Calculated properties

When orthorhombic GaAl4AsSb4 in Imm2, #44 (1 GPa) is calculated with TASK (remark: doubtful), the CBM effective mass is 0.20 m_e.
We ran r2SCAN+rVV10 on tetragonal Ti2Nb2AgCu5 in P4mm, #99 and found that its total magnetic moment per atom is 0.10 μB/atom.
When cubic TaRuCoGa in P-43m, #215 is calculated with DFT-PBEsol, the total magnetic moment per atom is 0.16 μB/atom.
We ran DFT-PBEsol on rhombohedral La4Al3 in R-3, #148 and found that its bulk modulus is 50 GPa.
We ran DFT (r2SCAN) on Rb2AgBiBr6 in Fm-3m (-2% uniaxial strain along [111]) and found that its volume per atom is 35.7 Å^3/atom.
We ran BEEF-vdW on orthorhombic MnCu2 in Pnma, #62 (remark: doubtful: it includes the strain energy of another functional's geometry) and found that its formation enthalpy is 0.12 eV/atom.
Experiment gives unstrained K2UO4 (I4/mmm) a volume of 17.62 Å³/atom (diffraction). We ran r2SCAN+rVV10+SOC on tetragonal potassium uranate in I4/mmm, #139 (biaxially strained by +1% in the (100) plane) and found that its volume per atom is 17.7 Å^3/atom.
We ran SG4 on hexagonal tungsten mononitride in P6_3mc, #186 and found that its DOS within ~0.2 eV of EF is 0.689 states/eV per atom, its average electron speed at the Fermi level is 3.945 10⁵ m/s and its energy relative to the Pnma phase is 192.8 meV per atom.
We ran mBEEF on tetragonal Zn2GeSnAs4 in I-42m, #121 (remark: doubtful: the gap is so narrow that the bands may be crossed or inverted) and found that its calculated bandgap is 0.05 eV.
We ran rev-vdW-DF2 on trigonal PoBiBr in P3m1, #156 (remark: without LO-TO splitting) and found that its maximum zone-center phonon frequency (no LO-TO splitting) is 138 1/cm.
When trigonal Ba3CaHf2O8 in P-3m1, #164 is calculated with hybrid DFT (HSE06), the CBM effective mass is 0.42 m_e.
When hexagonal Co5Al in P-62m, #189 is calculated with PET-OMat-S (machine-learned potential) (remark: without LO-TO splitting), the maximum zone-center phonon frequency (no LO-TO splitting) is 347 1/cm.
We ran DFT-PBEsol on rhombohedral CuGaSi2O6 in R3, #146 (biaxially strained by -2% in the (0001) plane) and found that its calculated lowest direct bandgap is 0.683 eV.
We ran evGW@r2SCAN on BeZnSe2 in P1 and found that its calculated bandgap is 3.96 eV.
Experimentally, unstrained GeSe (orthorhombic layered, Pnma) has a smallest direct gap of 1.21 eV (300 K, photoreflectance). When alpha-GeSe in Pnma (+0.75% uniaxial strain along [010]) is calculated with hybrid DFT (HSE06), the calculated lowest direct bandgap is 1.452 eV.
We ran hybrid DFT (HSE06) on monoclinic BiSbSe3 in Cm, #8 and found that its calculated bandgap is 0.98 eV.